Co3Ni2Ga (C2/m) by DFT (r2SCAN) => magnetization M 0.99 μB/atom
AlBN2 (Pna2_1, No. 33), neutral vacancy on the nitrogen sublattice, N-rich by DFT (r2SCAN) => defect formation energy 5.98 eV
Ba2RhHO2 (Immm, No. 71) by DFT (r2SCAN) => D_calc 6.75 g/cm3, decomposition energy (negative if stable) 148 meV per atom, cohesive energy (E_coh) 4.67 eV atom⁻¹, electronic density of states at the Fermi level N(EF) 0.52 per eV per atom
Cs3Pd4Sn2 (Fmm2) by r2SCAN+rVV10 (remark: the magnetic order is undecided) => largest local moment 0.06 Bohr magnetons, net magnetization 0.02 T, spin polarization ratio at the Fermi energy (absolute value) 5 %
LaScGe (P-62m, No. 189), (11-20) face by DFT (r2SCAN) => surface energy 1.08 J m-2
Ti25Mo5N29 (P4/m, No. 83) by DFT (PBEsol) => calculated bandgap energy 0.00 eV
LaBi7Se12 (P2_1/m, No. 11), face: (2 0 -1) by r2SCAN+rVV10, with faces that a learned potential relaxed and DFT didn't => formation energy of a 5 nm nanoparticle from MLIP-relaxed slabs (no DFT relaxation) -0.558 eV atom⁻¹
NiGe (P213) by DFT (r2SCAN) => bulk modulus B 149 GPa
Gd2Th2UO10 (C2/m) by hybrid DFT (HSE06) => calculated bandgap energy 3.41 eV
InSi23 (Pm-3n), (111) surface by DFT (r2SCAN) => surface energy 1.08 J m-2
TlV3S6 (Cm, No. 8), (001) face by DFT (r2SCAN) => surface energy 0.12 J m-2
BaHfBi (I4/mmm) by r2SCAN+rVV10 => calculated bandgap energy 0.00 eV
Hf8TlIn2PbB6N2 (P3m1, No. 156) by DFT (r2SCAN) => formation energy per atom -0.92 eV atom⁻¹
BaPt (P6_3/mmc, No. 194), (20-21) face by r2SCAN+rVV10 => surface energy 0.88 J m-2
Ba4La(BO3)3Te (C222_1, No. 20) by r2SCAN+rVV10 => formation energy per atom -3.00 eV atom⁻¹
Ti2Os (I4/mmm, No. 139), (105) face by DFT (r2SCAN) => workfunction 4.15 eV
Sm3Pd3Ga8 (Immm, No. 71), (001) face by DFT (r2SCAN) (remark: on (001), nearest to Ga) => final-state energy for H2 dissociation onto adjacent sites (r2SCAN) -0.68 eV
barium zirconate (BaZrO3) (I4/mcm, No. 140) by HSEsol => formation energy per atom -3.52 eV atom⁻¹ [measured: BaZrO3 (Pm-3m): formation enthalpy -1780 kJ/mol (298 K, Barin's thermochemical tables)]
Ga2TaSbO8 (P2/c, No. 13) by DFT (r2SCAN) => formation energy per atom -2.12 eV atom⁻¹
NaTe2 (I4/mcm, No. 140) by DFT (r2SCAN) => D_calc 4.91 g/cm3, cohesive energy (E_coh) 2.39 eV atom⁻¹, electronic density of states at the Fermi level N(EF) 0.304 per eV per atom
BiInO2(OH)2 (Cm) by the RPA on parting layers (on PBEsol's orbitals, with r2SCAN+rVV10's spacing and relaxation) => exfoliation energy per unit area at the RPA level 47.6 meV/Å^2
Bi2Cd3O6 (P-1, No. 2) by DFT (r2SCAN) => V/N 16.4 Å^3/atom
bismuth scandate (BiScO3) (R3c, No. 161), (0001) face by DFT (r2SCAN) (remark: may be polar) => surface energy 1.27 J m-2
Ag3CrF6 (C2/c, No. 15) by hybrid DFT (HSE06) => calculated bandgap energy 3.08 eV
GdGa18B5N24 (P1, No. 1) by DFT (r2SCAN) => V/N 10.7 Å^3/atom
Ni7Pd2 (Immm, No. 71), u: 3.0, double counting: fixed, kelvin: 600 by r2SCAN+DMFT at 600 K with U = 3 eV and a fixed double counting, paramagnetic => DMFT spectral gap in the paramagnetic state 0.0 eV, mass enhancement m*/m from DFT+DMFT 1.32, maximum persistent local magnetic moment along one axis in the paramagnetic state (DMFT) 0.30 Bohr magnetons
marcasite lithium superoxide (Pnnm, No. 58) by r2SCAN+rVV10 => Wulff shape elongation 1.35, flatness of the Wulff construction 1.5, percentage of total facet area from the dominant form in the equilibrium morphology 75 %, area-weighted mean surface energy from the Wulff construction 0.46 J m-2, 5 nm particle formation energy -0.998 eV atom⁻¹
RbDy2CuS4 (Cmcm), (001) surface by r2SCAN+rVV10 => surface energy 0.67 J m-2
Zr5InBi3 (P6_3/mcm, No. 193), (11-22) face by DFT (r2SCAN) => surface energy 1.09 J m-2
FeCoB8 (P2/m) by DFT (r2SCAN) => min(E_non-FM) − EFM 46 meV per magnetic atom
BaBiSe2F (P4/nmm, No. 129) by optB86b-vdW => formation energy per atom -1.83 eV atom⁻¹
Bi8Te3 (R-3m, No. 166) by r2SCAN+D4 => shear modulus G 18 GPa, Young's modulus (Y) 45 GPa